r2SCAN+U predicts that cubic MnZrF₆ (space group Fm3̄m, #225) has a net magnetization of 0.00 μ_B/atom.

DFT-r2SCAN predicts that GdSi₃ (space group Pm3̄m, #221) has a maximum on-site magnetic moment of 7.00 Bohr magnetons, a volume magnetization μ_0M of 0.00 T, an abs(P(E_F)) of 0.0 % and an energy by which FM order is favored over the best competing order of -26 meV per magnetic atom.

DFT-r2SCAN gives NaSmO₂ (space group I4₁/amd, #141) a formation energy from the elements of -2.96 eV atom⁻¹.

DFT-PBE gives Ca2BiVO6 (space group Cmc21) a net magnetization of 0.00 μ_B/atom.

DFT-PBE predicts that SiBCP (space group R3m, #160) has a shear elastic modulus of 161 GPa and a Young's modulus E of 371 GPa.

r2SCAN+rVV10 predicts that LiTaF₆ (space group R3̄, #148) has a cell volume per atom of 12.3 Å^3/atom.

DFT-HSE06 gives Li₃CuS₂ (space group Ibam, #72) a computed minimum direct energy gap of 3.10 eV.

r2SCAN+rVV10 predicts that PbF₂ (space group P6̄2m, #189) has a cell volume per atom of 15.3 Å^3/atom. Experiment gives PbF2 (Fm-3m) a volume of 17.46 Å³/atom (diffraction).

the learned potential PET-OMATPES, at its own relaxed structure and not DFT's predicts that NaCuV₂O₆ (space group Immm, #71) has a volume from machine-learning force field relaxation without DFT refinement of 9.57 Å^3/atom, an energy of formation from structural optimisation using only a machine-learning force field of -2.120 eV atom⁻¹ and an energy above the convex hull after relaxation with a machine-learned potential alone of 49 meV per atom.

DFT-r2SCAN predicts that Co₂HfSi (space group P6₃/mmc, #194) has a formation energy from the elements of -0.50 eV atom⁻¹.

PBEsol+DMFT at 600 K predicts that orthorhombic La₂CoO₄ (space group Cmce, #64) has a magnetic-ion share of the DMFT DOS at the gap edge where that share is smaller (0 if gapless or if a wide band sets the gap) of 0.0 % and a mean long-time local moment on cobalt in dynamical mean-field theory of 2.8 Bohr magnetons.

DFT-HSE06 gives Sr₂CaWO₆ (space group P2₁/c, #14) a net magnetization of 0.00 μ_B/atom.